With HSE06, we obtain for substitutional W on the Gd site in M-type gadolinium tantalate (substituted fraction x = 1/4) a theoretical maximum bandgap in the neighbourhood of the Fermi energy of 3.009 eV, a theoretical HOMO-LUMO gap of 2.241 eV, a net spin magnetic moment per cell of 24 μ_B and a largest local magnetic moment (spin contribution) of 6.939 μ_B.
With PBEsol, we obtain for the (110) surface of FeIr2Ni8 (C2/m) (6.8 Å film) a surface energy per unit area of 3.0 J/m^2.
Calculations on La2PtSe (R-3m, No. 166) with HSE03 yield a theoretical energy band gap of 0.0 eV.
With HSE06, we obtain for a (11-20) slab of GaSiO3 (P-31m, No. 162) (9.4 Å thick film) a theoretical smallest direct gap of 4.766 eV.
With r2SCAN+rVV10, we obtain for substitutional Mn on the Os site in OsHCl6 (C2/m, No. 12) (substituted fraction x = 1/4) a net spin magnetic moment per cell of 0.979 μ_B and a largest local magnetic moment (spin contribution) of 2.788 μ_B.
Calculations on silver gallium oxide (I-42d, No. 122) with PBEsol yield a volume per atom of 13 Å³ per atom. As measured, AgGaO2 (Pna21) has a volume of 13.59 Å³/atom (293 K, diffraction).
With LDA, we obtain for GaSnTe (R-3m) a volume per atom of 31 Å³ per atom.
Calculations on substitutional Cd on the Au site in CaAuBi (Cmc2_1, No. 36) (substituted fraction x = 1/8) with optPBE-vdW yield an electronic density of states near the Fermi level (within about 0.4 eV) of 0.335 states/eV per atom.
With r2SCAN+rVV10, we obtain for a (10-10) slab of CoNiGe (P-62m, No. 189) (22.8 Å thick film) (remark: doubtful: it includes the strain energy of another functional's geometry) a surface energy per unit area of 1.5 J/m^2.
Calculations on substitutional Li on the vanadium site in kagome-staircase nickel orthovanadate (substituted fraction x = 1/4) with r²SCAN yield a cell parameter a of 5.733 Å, a unit-cell edge length b of 11.39 Å, a c-axis length of 8.223 Å, a mean dopant-site bond length (CN = 4) of 1.983 Å and a per-atom volume change ΔV/V0 of -2.004 %.
Calculations on CaSb2F12 (P-1, No. 2) with rVV10 yield a formation energy from the elements of -2.7 eV/atom.
Calculations on substitutional Bi on the Te site (next to 2 Cd and 2 Hg) in Cd4HgS3Te2 (Cm, No. 8) (substituted fraction x = 1/6) with optB86b-vdW (remark: doubtful: it includes the strain energy of another functional's geometry) yield a substitutional energy of 1.3 eV.